DFT results

vdW-DF-cx run on Rb3Rh2I9 in R3m finished: calculated energy gap = 0.9 eV
DFT-HSE06 run on Lu16Ti15SbO56 in R-3m, rhombohedral finished: calculated energy gap = 1.6 eV
DFT-HSE06 run on KP4N7 in Pnma, orthorhombic finished: calculated energy gap = 5.4 eV
r2SCAN+rVV10 run on Na12(CN2)5 in C2/m, monoclinic finished: calculated energy gap = 0.6 eV
HSEsol run on Bi2Zr2O7 in Fd-3m finished: calculated energy gap = 3.9 eV; vs observed: Bi2Zr2O7 (defect fluorite, Fm-3m): band gap = 2.27 eV (powder, UV-Vis-NIR diffuse reflectance)
DFT-HSE06 run on thallium metaniobate in P21/c, monoclinic finished: calculated energy gap = 3.2 eV
DFT-r2SCAN run on ZrGa2Si in Cmcm finished: calculated energy gap = 0.0 eV
DFT-HSE06 run on manganese metatitanate in R3c, rhombohedral finished: calculated energy gap = 3.5 eV
DFT-HSE06 run on lithium scandium titanium nitride LiSc2Ti2N5 in P41, tetragonal finished: calculated energy gap = 1.7 eV
r2SCAN+rVV10 run on CaPbS2 in Fd-3m finished: calculated energy gap = 2.5 eV
DFT-HSE06 run on yttrium aluminium monoclinic (Y4Al2O9) finished: calculated energy gap = 6.0 eV
DFT-r2SCAN run on LaMgNF2 in P4/mmm, tetragonal finished: calculated energy gap = 1.3 eV
r2SCANh run on Y8In7SbO24 in P-1 finished: calculated energy gap = 2.6 eV
DFT-HSE06 run on cesium bismuth copper oxide Cs3Bi2Cu3O6 in R-3m, rhombohedral finished: calculated energy gap = 2.4 eV
r2SCAN+rVV10 run on ordered Hg0.25Zn0.75O in I-4m2, tetragonal finished: calculated energy gap = 1.0 eV
DFT-HSE06 run on Sr12Ta7ReO32 in P1 finished: calculated energy gap = 2.7 eV
DFT-HSE06 run on β-SnS in Cmcm finished: calculated energy gap = 0.6 eV; vs observed: SnS (phase not stated): band gap = 1.1 eV (indirect, bulk)
DFT-HSE06 run on Zn4InAsSe4 in P1 finished: calculated energy gap = 1.8 eV
DD-r2SCANH with spin-orbit coupling run on TiGeO4 in Pmn21, orthorhombic finished: calculated energy gap = 3.8 eV
DFT-r2SCAN run on Au4AlS4 in I-42m finished: calculated energy gap = 0.0 eV
r2SCAN+rVV10 run on PtInTe in Pbca finished: calculated energy gap = 0.0 eV
DFT-HSE06 run on NaPtAsS2 in Pca21, orthorhombic finished: calculated energy gap = 2.4 eV
DD-r2SCANH with spin-orbit coupling run on silver magnesium gallium selenide AgMgGaSe3 in Cm, monoclinic finished: calculated energy gap = 1.7 eV
rev-vdW-DF2 run on ordered Hg0.125Zn0.875Sb2F8 in C2/m, monoclinic finished: calculated energy gap = 3.0 eV